Calculated properties

formula & symmetry & system & experimental value & theory & remark & result \\
\hline
indium gallium aluminum antimonide In$_{2}$GaAlSb$_{4}$ & P$\bar{4}$m2, No. 115 & +1% uniaxial strain parallel to [001] & - & PBE0 & - & calculated energy band gap 1.30 eV \\
CdZn$_{5}$S$_{3}$Te$_{3}$ & P3m1, No. 156 & - & - & Stillinger-Weber (force field) & - & incompressibility 88 GPa \\
hexagonal MnTe & - & - & formation enthalpy -111.3 kJ/mol (powder, 298 K, calorimetry) & r2SCAN & - & enthalpy of formation -0.57 eV/atom \\
yttrium indium nitride YIn$_{2}$N$_{3}$ & Immm, No. 71 & at the lattice parameters of YSc$_{2}$N$_{3}$ & - & PBEsol & - & average nearest-neighbor distance 2.279 angstrom; mean In-site bond distance (CN = 6) 2.295 angstrom \\
NbWAsP$_{3}$ & Cm, No. 8 & ε$_{biax}$ = -1.2% in the (001) plane & - & rev-vdW-DF2 & - & cell volume per atom 15.9 Å3/atom \\
HfGeZrTiO8 & I-4 & +2.4% biaxial strain in the (001) plane, other dimensions held & - & PET-MAD-S 1.6+D3(BJ) (machine-learned potential) & - & E$_{strained}$ − E$_{unstrained}$ 21.31 meV/atom; avg. in-plane stress (+ = tension) 12.96 GPa \\
iron antimonide FeSb & Cmcm, No. 63 & (001) in-plane biaxial strain of -2.4%, no out-of-plane cell relaxation & - & SevenNet-l3i5 (machine-learned potential) & - & E$_{strained}$ − E$_{unstrained}$ 12.21 meV/atom; avg. in-plane stress (+ = tension) -5.152 GPa \\
lead tin zinc sulfide Pb$_{3}$Sn$_{2}$ZnS$_{6}$ & P4mm, No. 99 & - & - & HSEsol & - & calculated energy band gap 0.63 eV \\
trigonal Nb2WCN2 & P3m1 & - & - & PBE & - & density of states within about 0.2 eV of the Fermi energy 0.182 states/eV per atom \\
thorium ruthenium germanide ThRu$_{2}$Ge$_{2}$ & I4/mmm, No. 139 & - & - & PBEsol & without LO-TO splitting & ω$_{max}$(Γ) 290 cm-1 \\
antifluorite Li$_{2}$Te & Fm$\bar{3}$m, No. 225 & +0.75% uniaxial strain parallel to [001] & - & rSCAN & without LO-TO splitting & ω$_{max}$(Γ) 299 cm-1 \\
cesium rubidium bismuth fluoride Cs$_{2}$RbBiF$_{6}$ & Fm$\bar{3}$m, No. 225 & - & - & r2SCAN & without LO-TO splitting & ω$_{max}$(Γ) 472 cm-1 \\
potassium lanthanum tin oxide KLaSn$_{2}$O$_{6}$ & I$\bar{4}$2m, No. 121 & - & - & PBEsol & - & theoretical density 6.413 g/cc; average nearest-neighbor distance 2.166 angstrom; cell length a 5.658 angstrom; c 8.274 angstrom; mean Sn-site bond distance (CN = 6) 2.064 angstrom \\
Nb$_{2}$Mo$_{2}$Ge$_{3}$Si$_{5}$ & Amm2, No. 38 & - & - & MACE-MPA-0 (machine-learned potential) & - & cell volume per atom 14.7 Å3/atom \\
spinel LiV$_{2}$O$_{4}$ & - & ε$_{biax}$ = -0.75% in the (001) plane & - & r2SCAN & - & theoretical density 4.165 g/cc; average nearest-neighbor distance 1.932 angstrom; shortest center-to-vertex distance in the Li coordination polyhedron 1.917 angstrom; longest Li bond length in the first coordination shell 1.917 angstrom; strain along the (001) plane normal 0.738 % \\
rock-salt AgCl & Fm$\bar{3}$m, No. 225 & ε$_{biax}$ = +1.6% in the (111) plane & - & r2SCAN & - & lowest zone-center optical phonon frequency (negative if imaginary) 114.3 cm-1 \\